Computed values

Q: What does PET-OMat-S (machine-learned potential) give for WSO$_{6}$ (space group I4/mmm) (pressure: 7.5 GPa)?
A: The V/N is 11 Å³ per atom.

Task: estimate the MACE-MPA-0 (machine-learned potential) result for Mg$_{2}$SnSiN$_{4}$ (space group Ama2).
Answer: V/N 13 Å³ per atom

Q: What does GGA-PBE give for TiWO5 (space group Pmn21) (+1.2% biaxial strain in the (001) plane)?
A: The V/N is 14 Å³ per atom.

In experiments on MnCO3 (R-3c), the volume is 10.29 Å³/atom (295 K, diffraction).
Task: estimate the GGA-PBEsol result for rhodochrosite (manganese carbonate) (space group R$\bar{3}$c) (remark: not the ground state).
Answer: V/N 10 Å³ per atom

Q: What does MACE-MPA-0 (machine-learned potential) give for LaYAl$_{2}$O$_{6}$ (space group R32) (uniaxially strained by -3% along [0001])?
A: The V/N is 11 Å³ per atom.

Experiment gives TiRu (Pm-3m) at ambient pressure a volume of 14.42 Å³/atom (diffraction).
Task: estimate the PET-OMat-S (machine-learned potential) result for B2 TiRu (space group Pm$\bar{3}$m) (pressure: 7.5 GPa).
Answer: V/N 14 Å³ per atom

Q: What does AM05 give for perovskite rubidium manganese fluoride ((001) biaxial strain, ε = -2%)?
A: The V/N is 15 Å³ per atom.

Task: estimate the PET-OMat-S (machine-learned potential) result for CuVOSe (space group Pmm2) (remark: doubtful: it relaxed to a cell whose proportions differ from the given one's by over 8%).
Answer: V/N 17 Å³ per atom

Experimentally, unstrained CuGaS2 (I-42d) has a volume of 18.75 Å³/atom (diffraction).
Task: estimate the r²SCAN result for copper gallium sulfide (space group R$\bar{3}$m) ((0001) biaxial strain, ε = +1.5%).
Answer: V/N 16 Å³ per atom

Task: estimate the GGA-PBE result for NiPdRh$_{4}$S$_{8}$ (space group F$\bar{4}$3m).
Answer: V/N 17 Å³ per atom

Task: estimate the PET-OMAD-S (machine-learned potential) result for PbSi (space group P63mc).
Answer: V/N 30 Å³ per atom

Q: What does PBE+U give for V$_{4}$Fe$_{3}$AgO$_{12}$ (space group R$\bar{3}$)?
A: The V/N is 10 Å³ per atom.

Q: What does BLYP give for La$_{3}$Sc (space group Imm2)?
A: The V/N is 36 Å³ per atom.

Q: What does GGA-PBE give for Sn$_{2}$Ge$_{5}$Si$_{5}$ (space group P3m1) (uniaxially strained by +1% along [11$\bar{2}$0])?
A: The V/N is 24 Å³ per atom.

Task: estimate the GGA-PBEsol result for HfTi$_{3}$Se$_{5}$O$_{3}$ (space group Pmm2).
Answer: V/N 19 Å³ per atom

Q: What does RPBE give for ZrNbN$_{2}$ (space group P4/mmm)?
A: The V/N is 12 Å³ per atom.